Simulation summary

Crystal; Symmetry; Case; Method; Remark; Result; observed
V2MoMn; #225; -; DFT-PBEsol; without LO-TO splitting; highest optical phonon frequency at Γ 293 cm-1; -
RbKS(110); #62; 10.6 Å thick; rVV10; -; theoretical direct gap Eg,dir 1.480 eV; -
Li2Ta3N5; #12; Nb at the Ta position (Nb_Ta) (site 2 of 3), Nb doping level: 5.56%; DFT-PBEsol; doubtful: the cell isn't fully relaxed; DOS within ~0.4 eV of EF 0.156 states/eV per atom; -
Ba2WO5; #62; Pb at the W position (Pb_W), substitution level 1/4; DFT-r2SCAN; -; substitution energy 9.07 eV; -
LaPdCuGa; #160; -; PET-OMat-S (machine-learned potential); -; "Hill-averaged shear modulus GH 26.09 GPa; VRH-averaged elastic modulus E 69.98 GPa; C11 120.4 GPa; C12 54.72 GPa; C13 51.75 GPa; C33 105.2 GPa"; -
Nb2MoCo(110); #123; 4.5 Å thick; DFT-PBEsol; -; "DOS within ~0.2 eV of EF 0.990 states/eV per atom; maximum local spin moment 0.000 μ_B"; -
Rb2LiVO4; #36; -; DFT-HSE06; -; "theoretical width of the largest electronic gap close to EF 5.630 eV; theoretical energy of the lowest unoccupied state relative to the highest occupied state 5.630 eV"; optical gap 3.8 eV (at an unstated temperature, by diffuse reflectance, on a polycrystalline sample)
SrLa2Ir6Si6; #69; -; PET-OMAD-S (machine-learned potential); -; average volume per atom 17.3 Å^3/atom; -
Cs2NaFeH6; #164; -; HSEsol; -; maximum local spin moment 1.101 μ_B; -
Fe2Ir(110); #12; 5.3 Å thick; DFT-HSE06; -; total magnetic moment per atom 2.53 μB per atom; -
Sc4Au2CuGa; #166; -; DFT-r2SCAN; -; ΔEf -0.68 eV atom⁻¹; -
Cu2ZnGeTe4; #121; Ta at the Zn position (Ta_Zn), substitution level 1/4; r2SCAN+rVV10; -; substitution energy 2.04 eV; -
SnPt2O6; #12; -; DFT (LDA); -; average volume per atom 11.6 Å^3/atom; -
Ti2NbSi2; #127; neutral Si monovacancy (V_Si), cell size N_atoms = 30; DFT-PBEsol; -; DOS within ~0.4 eV of EF 0.643 states/eV per atom; -
Ni4CoAu2In3; #6; -; DFT-PBEsol; -; total magnetic moment per atom 0.20 μB per atom; -
TaVCo; #125; -; DFT-PBEsol; -; ΔEf -0.15 eV atom⁻¹; -
Ta3W3C2N4; #156; -; DFT-HSE06; -; "DOS within ~0.4 eV of EF 0.127 states/eV per atom; Hill-averaged shear modulus GH 285.5 GPa; VRH-averaged elastic modulus E 690.2 GPa; C11 755.1 GPa; C12 223.8 GPa; C13 163.2 GPa"; -
Pa3As4; I-43d; Ge substituting for As, 1 in 16; DFT-r2SCAN; -; DOS within ~0.4 eV of EF 1.647 states/eV per atom; -
Ta5Ti6NbAl12; #139; -; DFT-PBEsol; -; average volume per atom 16.1 Å^3/atom; -
BeGaAlSe4; #82; neutral Be monovacancy (V_Be), 56-atom supercell, elemental reference states; MS0; doubtful: it includes the strain energy of another functional's geometry; energy of formation 3.19 eV; -
LaY3Lu4O12; #6; -; DFT-HSE06; doubtful: it includes the strain energy of another functional's geometry; LaLuO3–YLuO3 mixing energy (Pnma endmembers as reference) 6.499 meV per atom; -
Sc6PtSeS; #174; -; DFT (LDA); -; "DOS within ~0.4 eV of EF 1.058 states/eV per atom; Sc6PtSe2–Sc6PtS2 mixing energy (P-62m endmembers as reference) 1.420 meV per atom"; -
Ta6Ni7; R-3m; -; MACE-MPA-0 (machine-learned potential); -; bulk modulus B0 201 GPa; -
Am2AsP; P4/mmm; -; DFT-PBEsol; -; bulk modulus B0 79 GPa; -
Ga2S2Se; #109; -; PET-OMat-S (machine-learned potential); -; bulk modulus B0 25 GPa; -
SrCaSn; -; (110) film, about 11 Å thick, with Mg for the outermost Ca; DFT (LDA); -; ionization potential (IP) 3.57 eV; -
B6P3AsSb2; #8; neutral P-on-B antisite defect (P_B) (next to 4 P), 36-atom supercell, elemental reference states; DFT-PBEsol; -; energy of formation 2.29 eV; -
Fr3IrF6; Fm-3m; (110) surface, 6.8 Å film; HSE12s; doubtful: the cells may differ in a second way, such as a distortion that only some of them made, so their differences needn't come from the stated change; conduction band minimum below the vacuum level 1.48 eV; -
RhPd3As8; #148; -; DFT-PBEsol; -; "DOS within ~0.4 eV of EF 0.327 states/eV per atom; Hill-averaged shear modulus GH 47.03 GPa; VRH-averaged elastic modulus E 126.5 GPa; C11 195.3 GPa; C12 102.4 GPa; C13 110.9 GPa"; -
MnGa2Se4; I-4; Ge substituting for Ga (site 2 of 2), 25% Ge; PBEsol+DMFT; -; "max. long-lived d moment (PM state) 4.775 μ_B; largest instantaneous d-shell magnetic moment 4.800 μ_B"; -
NaAuGe; #44; -; DFT-r2SCAN; -; "lattice constant a 4.427 angstrom; unit cell dimension b 7.234 angstrom; c 7.548 angstrom"; a = 4.422, b = 7.238, c = 7.531 Å (single crystal, single-crystal X-ray diffraction, on the paper's own axes)
orthorhombic lanthanum cuprate; -; Pb at the La position (Pb_La), substitution level 1/8; DFT-r2SCAN; -; "lattice constant a 5.312 angstrom; unit cell dimension b 13.31 angstrom; c 5.354 angstrom; average distance from the impurity site to the 8 nearest atoms 2.762 angstrom; ΔV_atom/V_atom -0.635 %"; -